Calculated properties

At the r2SCAN+SOC level, GaAl₂P₂Sb(100) surface (space group #119) (film thickness 6.0 Å) shows a WF of 5.07 eV.

According to DFT-r2SCAN, a neutral rhodium vacancy (V(Rh)) in Y-Rh-Pt compound Y₅Rh₂Pt (space group #69) (supercell of 32 atoms) has an average nearest-neighbor outward relaxation at the defect site of -0.006 angstrom and a greatest distance moved by any host atom of 0.318 angstrom.

According to DFT-PBEsol, Si7C5 (space group Pm) has an average DOS within approximately ±0.4 eV of the Fermi level of 0.166 states/eV per atom.

According to DFT-HSE06, CsBC₂F₈(010) surface (space group #11) (film thickness 7.5 Å) has an electron affinity of 1.03 eV.

At the optB86b-vdW level, a thin (110)-oriented layer of Sr-Ca-Mg compound Sr₂CaMg₃ (thickness t ≈ 9 Å (ordered-cell indices)) shows an average DOS within approximately ±0.2 eV of the Fermi level of 1.028 states/eV per atom.

At the DFT-HSE06 level, ordered Sn₀.₂₅Ge₀.₇₅(100) surface (space group #5) (hydrogen-terminated film, 4.2 Å thick) (remark: doubtful: it includes the strain energy of another functional's geometry) shows a surface energy γ relative to the bulk crystal and gas-phase H₂ of 0.308 J m-2.

At the DFT-r2SCAN level, Sc₄C₂SbTe(11-20) surface (space group #187) (film thickness 5.2 Å) shows an E_surf of 1.35 J m-2.

According to DFT-r2SCAN, the (111) surface of L12 Pt3Sn (space group Pm-3m) (4.6 Å film) has an E_surf of 1.38 J m-2.

According to DFT-r2SCAN, ordered Al₀.₆₂₅In₀.₁₂₅Ga₀.₂₅P₀.₂₅As₀.₇₅ (space group #8) has a mass per unit volume of 4.090 g cm⁻³, an average nearest-neighbor distance of 2.431 angstrom, a lattice parameter a of 27.24 angstrom, a cell length b of 4.004 angstrom, a cell length c of 6.934 angstrom and an interaxial angle β in the conventional cell of 104.7 °.

At the DFT-PBEsol level, Ge substituting for V in HfV2O7 (space group Pa-3) (1 in 8) (remark: doubtful: two programs disagree under PBEsol) shows a substitutional energy of 5.08 eV.

According to HSE06@PBE, orthorhombic KCNS has a computed minimum direct energy gap of 5.336 eV.

At the DFT-r2SCAN level, a neutral scandium self-interstitial (Scᵢ) in scandium iridium oxide (Sc₃IrO₇) (space group #20) (supercell of 44 atoms) (remark: not the ground state) shows a greatest distance moved by any host atom of 0.733 angstrom.

At the DFT-r2SCAN level, Sc₆O₄N (space group #5) shows a mean atomic volume of 12.2 Å³/atom.

According to PET-OMat-S (machine-learned potential), the La-Rh-In-Sn compound La₃RhIn₃Sn₂ (space group #189) has a modulus of rigidity (Hill average) of 31.74 GPa, an E_VRH of 80.98 GPa, an elastic constant C11 of 89.30 GPa, an elastic constant C12 of 43.44 GPa, an elastic constant C13 of 42.56 GPa and an elastic constant C33 of 107.3 GPa.

Measurements on MgTiO3 (R-3) find a longitudinal speed of sound of 8.38 km/s (ilmenite structure, polycrystal), a transverse speed of sound of 4.49 km/s (ilmenite structure, polycrystal) and a Debye temperature of 687 K (from elastic constants, from the density and sound velocities measured by Liebermann). At the rigid-ion Morse (force field) level, ilmenite MgTiO₃ shows an elastic constant C44 of 56.65 GPa, a VRH Poisson's ratio of 0.293, a longitudinal acoustic velocity (polycrystalline average) of 8.454 km s⁻¹, a polycrystalline transverse sound velocity of 4.571 km s⁻¹ and a θ_D from elastic constants of 692.1 K.

At the r2SCAN+SOC level, indium at the gold position (In(Au)) (site 3 of 4) in gold gallium antimonide (Au₄Ga₃Sb₃) (space group #156) (sublattice concentration 1/12) shows an average DOS within approximately ±0.4 eV of the Fermi level of 0.358 states/eV per atom.